Within r2SCAN0, body-centered cubic Mo is found to have a V/N of 15 Å³/atom. When it is measured, the volume is 15.58 Å³/atom (diffraction).